First-principles data

Mg30FeNbO32 (space group No. 123) by r2SCAN+U -> volume 9.4 Å^3/atom
TlSeS2 (space group P1) by r2SCAN+rVV10 -> volume 28.1 Å^3/atom
Al6C3N2 (space group No. 166) by r2SCAN+rVV10 -> volume 10.8 Å^3/atom [measured: volume = 11.08 Å³/atom (diffraction)]
Cd4BeIn2Te8 (space group No. 119) by r2SCAN+rVV10 -> volume 32.9 Å^3/atom
Hf2Pd (space group No. 139) by r2SCAN+rVV10 -> volume 19.0 Å^3/atom [measured: volume = 19.48 Å³/atom (diffraction)]
BaSiP2 (space group No. 15) by r²SCAN -> volume 24.8 Å^3/atom
zinc orthosilicate phase III by r²SCAN -> volume 12.4 Å^3/atom [measured: Zn2SiO4 (R-3): volume = 12.46 Å³/atom (diffraction)]
Li2Cu7Ga3 (space group No. 139) by r²SCAN -> volume 12.2 Å^3/atom
B2 FeCo (space group Pm-3m) by r2SCAN+rVV10 -> volume 11.3 Å^3/atom [measured: volume = 11.66 Å³/atom (diffraction)]
VW2MnB4 (space group No. 25) by r²SCAN -> volume 9.6 Å^3/atom
Y4C2F (space group No. 74) by HSE06 -> volume 18.9 Å^3/atom
Sc4Ni3Ga (space group R-3m) by r²SCAN -> volume 16.4 Å^3/atom
ordered Mg0.75Zn0.25Se (space group No. 215) by r²SCAN -> volume 25.3 Å^3/atom
inverse trirutile Cr2WO6 (space group P42/mnm) by r²SCAN -> volume 10.3 Å^3/atom [measured: volume = 10.35 Å³/atom (diffraction)]
Y6Al2N (space group No. 225) by r²SCAN -> volume 24.6 Å^3/atom
CdIn2GeN4 (space group No. 121) by r2SCAN+rVV10 -> volume 14.2 Å^3/atom
ZrMo2Al4 (space group No. 139) by r²SCAN -> volume 16.4 Å^3/atom
LuInO3 (space group No. 73) by r²SCAN -> volume 13.5 Å^3/atom
2H-CuScO2 (space group P63/mmc) by r²SCAN -> volume 12.7 Å^3/atom [measured: volume = 12.77 Å³/atom (50 K, diffraction)]
Sc2ReSi2 (space group No. 127) by r²SCAN -> volume 16.5 Å^3/atom
Sc7As2Te2 (space group No. 44) by r2SCAN+rVV10 -> volume 21.9 Å^3/atom
Al5As3S3 (space group Cm) by r2SCAN+rVV10 -> volume 22.5 Å^3/atom
MoTe2 (molybdenum(IV) telluride) (space group No. 11) by vdW-DF3-opt2 -> volume 25.4 Å^3/atom [measured: MoTe2 (P63/mmc): volume = 24.96 Å³/atom (diffraction)]
Zn2GeS4 (space group No. 82) by HSEsol -> volume 20.1 Å^3/atom